## ilmenite lithium niobate
DFT-PBEsol results
calculated band gap: 4.0 eV
measured: LiNbO3 (R3c): band gap = 4.0 eV (approximate value)

## Ti$_2$TaAlRu$_4$ (P4/mmm)
WC results
calculated band gap: 0.0 eV

## ordered NbS$_{1.5}$Se$_{0.5}$ (P3m1), biaxially strained by +2% in the (0001) plane, cell otherwise fixed
GFN1-xTB (tight binding) results
calculated band gap: 0.0 eV

## Ga$_3$AlAs$_3$Sb (Amm2)
HSE06@PBE results
calculated band gap: 1.0 eV

## Ba$_3$In$_2$O$_6$ (I4/mmm)
hybrid DFT (HSE06) results
calculated band gap: 2.3 eV
measured: band gap = 2.8 eV (tetragonal, powder)

## Ba$_2$SbTaO$_6$ (Fm-3m), at a pressure of 10 GPa
HSEsol results
calculated band gap: 2.2 eV

## CdBeF$_4$ (Cmmm)
DFT-PBEsol results
calculated band gap: 3.7 eV

## ZrPI, sheet, +1% biaxial strain in its plane
HSE06@PBE results
calculated band gap: 2.6 eV